* Ni3Ti-type HfPd$_{3}$: r2SCAN+D4 volume 15.7 Å³ per atom [measured: volume 15.57 Å³/atom (diffraction)]
* orthorhombic Ca$_{2}$Ge: PBE+D3 formation energy -0.68 eV per atom
* YAG (Y$_{3}$Al$_{5}$O$_{12}$): revTPSS calculated band gap 4.56 eV [measured: band gap 8.0 eV]
* Li$_{2}$Mo$_{2}$O$_{5}$(SeO$_{3}$)$_{2}$ (Pmn2$_{1}$, orthorhombic): rev-vdW-DF2 formation energy -1.72 eV per atom
* B2 CsBr: BEEF-vdW bulk modulus 11 GPa [measured: bulk modulus 15.8 GPa]
* cubic perovskite BaTiO$_{3}$: revPBE lattice constant a 4.045 Å [measured: a = 4.012 Å (cubic perovskite, above 200 C)]
* Sr(OH)$_{2}$ (Pnma, orthorhombic): r2SCANh volume 11.6 Å³ per atom
* orthoferrite SmFeO$_{3}$ (Pnma, orthorhombic): B3LYP formation energy -2.81 eV per atom [measured: formation enthalpy -1355 kJ/mol (298.15 K, solid-state electrochemical cells and DSC)]
* L21 Co$_{2}$MnSn: PBE0 formation energy -0.16 eV per atom [measured: formation enthalpy -62.41 kJ/mol (powder, 298 K, high-temperature direct synthesis calorimetry)]
* 1:2 ordered perovskite Ba$_{3}$MgTa$_{2}$O$_{9}$: HSE06 volume 13.6 Å³ per atom [measured: volume 13.65 Å³/atom (diffraction)]
* KBaB$_{5}$O$_{9}$ (P2$_{1}$/c, monoclinic): vdW-DF3-opt2 formation energy -2.70 eV per atom
* scheelite-type BaWO$_{4}$ (I4$_{1}$/a, tetragonal): BEEF-vdW elastic constant C33 72.7 GPa, elastic constant C44 24.8 GPa, elastic constant C66 28.6 GPa
* cubic RbBH$_{4}$ (F$\bar{4}$3m, cubic): optB88-vdW calculated least direct gap 6.06 eV
* Re4Si7 (Cm), on the HSE06 structure: G0W0 from HSE06 calculated band gap 0.20 eV [measured: ReSi1.75 (alloy, triclinic, P1): band gap 0.12 eV (298 K, indirect, optical measurements)]
* Ga$_{2}$Sn$_{2}$S$_{5}$ (Pna2$_{1}$, orthorhombic): RPBE volume 27.1 Å³ per atom [measured: volume 23.33 Å³/atom (diffraction)]
* CsTbCdSe3 (Cmcm): BEEF-vdW lattice constant a 4.341 Å, lattice constant b 16.438 Å, lattice constant c 11.293 Å [measured: a = 4.261, b = 15.832, c = 11.11 Å (153 K, diffraction, on the paper's own axes)]
* zinc blende BeTe: revTPSS volume 22.6 Å³ per atom
* Ba$_{2}$GdInSe$_{5}$ (Cmc2$_{1}$, orthorhombic): vdW-DF2 volume 33.3 Å³ per atom [measured: volume 29.57 Å³/atom (153 K, diffraction)]
* 9R-BaRuO3 (R-3m): HSEsol highest phonon at Γ with LO-TO splitting 788 cm⁻¹
* MnP-type RhGe: BEEF-vdW, with its ensemble's spread formation energy -0.50 eV per atom [measured: formation enthalpy -113.8 kJ/mol (direct synthesis calorimetry)]
* Mo2N (I41/amd): RPBE formation energy -0.15 eV per atom [measured: formation enthalpy -81.89 kJ/mol (powder, 298 K, combustion calorimetry)]
* alpha-Ti (P63/mmc): LAK lattice constant a 2.975 Å, lattice constant c 4.710 Å [measured: a = 2.95, c = 4.69 Å (hcp, 293 K, derived from rounded cell volume and c/a)]
* tetragonal ErPO$_{4}$: r2SCAN+D3 volume 11.5 Å³ per atom [measured: volume 11.73 Å³/atom (diffraction)]
* CaZnOS (P6$_{3}$mc, hexagonal): r2SCAN+rVV10 cohesive energy 4.57 eV per atom